formula  symmetry  system  functional  remark  result  lab value
AgCuHgSiSe4  I-4  interstitial H  a hydrogen-like model (on r²SCAN's band mass)  a hydrogen-like estimate  defect's donor level, below the conduction-band bottom 0.01 eV; defect's deepest level, from the nearer band edge 0.01 eV  -
Sc3HfN4  Cmmm  -  DFT (r2SCAN)  -  bulk modulus 230 GPa  -
SrMo2O4(AsO4)2  P21/c  (010) surface  the study of adsorption in HSE06+D4 (starting from r²SCAN's structures)  -  adsorption energy of OH by HSE06+D4 1.97 eV  -
triclinic Mn<sub>4</sub>Al<sub>11</sub>(103) surface  -  -  DFT (r2SCAN)  -  surface energy 1.54 J/m2  -
GeSi<sub>3</sub>  P-4m2  zinc in an interstitial position (Zn<sub>i</sub>)  the study of a defect (r²SCAN, against HSE06's band edges)  -  defect's formation energy in mid-gap, under the growth that favours it 2.28 eV; interstitial's formation energy in mid-gap, from its element 2.28 eV  -
USbTe  P4/nmm  -  r²SCAN+rVV10  -  volume 28.9 Å³/atom  volume = 28.15 Å³/atom (diffraction)
Ba<sub>5</sub>P<sub>2</sub>O<sub>2</sub>  Ima2  -  hybrid DFT (HSE06)  -  calculated least direct gap 1.94 eV  -
Ca<sub>3</sub>Pd<sub>2</sub>  R-3  -  BEEF-vdW  -  energy of formation -0.66 eV/atom  -
CaAlO(BO<sub>3</sub>)  Ccc2  -  DD-RSH-CAM  -  calculated band gap 9.22 eV  -
Hf<sub>3</sub>GeO<sub>8</sub>  I-42m  -  G0W0 from r²SCAN  -  calculated excess of the least direct gap over the band gap by G0W0, before the exciton 0.22 eV  -
Mn<sub>2</sub>Pd<sub>6</sub>Cu  Immm  -  DFT (r2SCAN)  -  energy of formation -0.31 eV/atom  -
monoclinic GaAlO3  C2/m  -  hybrid DFT (HSE06)  -  calculated band gap 5.19 eV  GaAlO3 (alloy, R-3c): band gap = 6.45 eV (film, XPS energy-loss onset)
Co<sub>3</sub>Ni<sub>2</sub>  R-3m  -  DFT (r2SCAN)  -  volume 10.7 Å³/atom  -
Ti<sub>3</sub>Nb<sub>13</sub>  Amm2  -  DFT (r2SCAN)  -  net moment 0.00 μB/atom  -
Bi<sub>7</sub>Ge<sub>8</sub>SbTe<sub>20</sub>  P3m1  -  r²SCAN+D4  -  net moment 0.00 μB/atom  -
pyrochlore yttrium hafnate(331) surface  Fd-3m  -  r²SCAN+rVV10  -  surface energy 1.50 J/m2  -